LDA gives strontium ruthenium oxide (SrRuO3) (space group I4/mcm) (ε_[110] = -1.2%, uniaxial) a lattice constant a of 5.422 Å, a lattice constant c of 7.836 Å, a density of 6.825 g/cm³, a mean distance to the nearest neighbour of 2.059 Å, a shortest distance from O to its first shell of neighbours of 1.942 Å and a longest distance from O to its first shell of neighbours of 1.965 Å. In experiments on unstrained SrRuO3 (orthorhombic perovskite, Pnma), the density is 6518 kg/m³.
MACE-MPA-0 (machine-learned potential) predicts that PtPdGeSi (space group Pmc2_1) (ε_[001] = -0.8%, uniaxial) has an energy relative to the unstrained cell of 0.456 meV/atom and a uniaxial stress, positive in tension of -1.168 GPa.
PBEsol predicts that B4 MgO ((11-20) plane strained biaxially by +2%) has a lattice constant a of 3.335 Å, a lattice constant c of 5.116 Å, a density of 2.771 g/cm³, a mean distance to the nearest neighbour of 1.984 Å, a shortest distance from O to its first shell of neighbours of 1.984 Å and a longest distance from O to its first shell of neighbours of 2.002 Å. Experimentally, unstrained MgO (periclase, Fm-3m) has a density of 3.6 g/cm³ (specific gravity).
optB88-vdW gives tungsten molybdenum carbide (WMo3C4) (space group Imm2) (+4.5% shear, axes [001] and [010]) a density of states within about 0.2 eV of the Fermi level of 0.202 states/eV per atom.
PBEsol gives rutile TiO2 a hole mass (harmonic mean over directions) of 2.898 m_e, a shear modulus (Hill average) of 112.1 GPa, a Young's modulus (Hill average) of 288.9 GPa, an elastic constant C11 of 278.0 GPa and an elastic constant C12 of 195.5 GPa. In the lab, TiO2 (P42/mnm) shows a shear modulus of 108.1 GPa (rutile), a Young's modulus of 283 GPa (rutile, ceramic), a C11 of 270 GPa (rutile, single crystal) and a C12 of 173.3 GPa (rutile, single crystal). In the lab, TiO2 (anatase, I41/amd) shows a hole mass of 0.8 m_e.
revTPSS predicts that vanadium tantalum oxide (VTaO4) (space group I4_1md) ((001) plane strained biaxially by +2%) has a largest spin moment on one atom of 1.740 μB.
PBE gives HfTiS4 (space group I-4m2) (+1% biaxial strain in the (100) plane) a volume of 22.6 Å³/atom.
PW91 gives ZrSiTe (space group P4/nmm) a calculated band gap of 0.00 eV.
PBE predicts that Sn2CSiO8 (space group C2) ((100) plane strained biaxially by +1%) has a calculated smallest direct gap of 2.488 eV.
PBE+D3(BJ) gives bismuth telluride (Bi2Te) (space group P4/nmm) (under an applied pressure of 1.5 GPa) a density of states within about 0.2 eV of the Fermi level of 0.576 states/eV per atom.
PBE predicts that B2AsSb (space group P-4m2) (+2% biaxial strain in the (001) plane, other dimensions held) has a lowest optical phonon at the zone centre (negative if imaginary) of 155.8 cm⁻¹.
PET-OMat-S (machine-learned potential) gives lanthanum iron cobalt oxide (La2FeCoO6) (space group C2/m) a bulk modulus of 121 GPa.
MACE-MPA-0 (machine-learned potential) predicts that the Nb-Hg-Sn compound Nb6HgSn (space group Pm-3) has a longitudinal speed of sound in a polycrystal of 4.636 km/s, a transverse speed of sound in a polycrystal of 2.572 km/s and an elastic Debye temperature of 320.2 K.
r2SCAN gives Ta2Hf2CN3 (space group P-6m2) a density of states within about 0.2 eV of the Fermi level of 0.323 states/eV per atom.
rev-vdW-DF2 gives Pb3TeO6 (space group Cmcm) (remark: doubtful) a hole mass (harmonic mean over directions) of 1.426 m_e.
PBEsol gives a two-dimensional (2D) nanosheet of LiO4I a lattice constant a of 4.548 Å, a mean distance to the nearest neighbour of 1.825 Å and a height between the outermost atoms of 2.003 Å.
rigid-ion Morse (force field) gives magnesium zinc oxide (Mg2ZnO3) (space group P-6m2) (ε_[1-100] = -1.2%, uniaxial) an energy relative to the unstrained cell of 0.256 meV/atom and a uniaxial stress, positive in tension of -0.588 GPa.
PBEsol gives Ge5Se2Te3 (space group R-3m) a formation energy of -0.14 eV/atom.
LDA gives cubic perovskite BaTiO3 (-2.4% biaxial (001) strain at constant perpendicular cell length) an electron effective mass of 0.51 m_e. Measurements on BaTiO3 (P4mm) find an electron mass of 6.5 m_e (n-type).
PET-OMat-S (machine-learned potential) gives wurtzite GaN (space group P63mc) a volume of 11.8 Å³/atom. When it is measured, the volume is 11.52 Å³/atom (diffraction).
rSCAN predicts that tantalum niobium nitride (TaNbN2) (space group P-6) (remark: doubtful: it includes the strain energy of another functional's geometry) has a formation energy of -1.39 eV/atom.
LDA gives the Co-Pt-Ni compound CoPt2Ni (space group P3m1) (remark: doubtful: it includes the strain energy of another functional's geometry) a formation energy of 0.05 eV/atom.
PET-OMAD-S (machine-learned potential) predicts that GaSbP2 (space group P-4m2) has a formation energy of 0.15 eV/atom.
r2SCAN gives B1 AlP a density of 3.003 g/cm³, a mean distance to the nearest neighbour of 2.521 Å, a lattice constant a of 5.042 Å and a shortest distance from Al to another atom of 2.521 Å. Experiment gives AlP (cubic, F-43m) a density of 2.4 g/cm³ (300 K).
PBE predicts that K4GeCS6 (space group P-62m) has a bulk modulus of 18 GPa.
PET-MAD-S 1.6+D3(BJ) (machine-learned potential) gives rhombohedral GaLaO3 (space group R-3c) ((0001) plane strained biaxially by +2.4%) (remark: without LO-TO splitting) a highest zone-center phonon of 669 cm-1.
PET-MAD-S 1.6 (machine-learned potential) predicts that Ni2SSe (space group P-6m2) (under an applied pressure of 4.5 GPa) has a volume of 13.7 Å³/atom.
PBE+D3(BJ) gives HfNbSn2S8 (space group Cm) (-1% biaxial strain in the (100) plane) a lattice constant a of 23.73 Å, a lattice constant b of 3.537 Å, a lattice constant c of 6.346 Å, a density of 4.946 g/cm³, a mean distance to the nearest neighbour of 2.506 Å and a shortest distance from Hf to its first shell of neighbours of 2.521 Å.
LDA predicts that barium strontium hafnium oxide (BaSrHf2O6) (space group P4/mmm) has a formation energy of -3.95 eV/atom.
PBE+D3(BJ) predicts that HfSSe (space group R3m) has a volume of 22.7 Å³/atom.
rSCAN predicts that L10 FeNi has a volume of 11.1 Å³/atom. Measurements on it find a volume of 11.49 Å³/atom (diffraction).
HSE03 predicts that CdHg4ZnSe6 (space group Cm) has a calculated smallest direct gap of 0.313 eV.